## Zn3SO2 (Cmc21), +1.5% biaxial strain in the (001) plane
HSE06@PBE results
theoretical direct band gap: 2.594 eV

## Zr3Si3N8 (R3)
HSE06@PBE results
theoretical direct band gap: 3.790 eV

## SnSi3O8 (Cmmm)
HSE06@PBE results
theoretical direct band gap: 5.360 eV

## rutile-type zirconium(IV) oxide
HSE06@PBE results
theoretical direct band gap: 5.529 eV
experimental value: ZrO2 (monoclinic, P21/c): smallest direct gap 5.3 eV (electron energy loss spectroscopy)

## SnSi5 (P3m1)
HSE06@PBE results
theoretical direct band gap: 0.950 eV

## NaLaPI (P4/mmm), cell parameters taken from NaLaAsI
hybrid DFT (HSE06) results
theoretical direct band gap: 0.831 eV

## GeSi5N8 (I-4), +1.6% biaxial strain in the (001) plane
HSE06@PBE results
theoretical direct band gap: 5.263 eV

## Au2PbS3 (Cc), -0.5% [010] uniaxial strain
optB86b-vdW results
theoretical direct band gap: 0.345 eV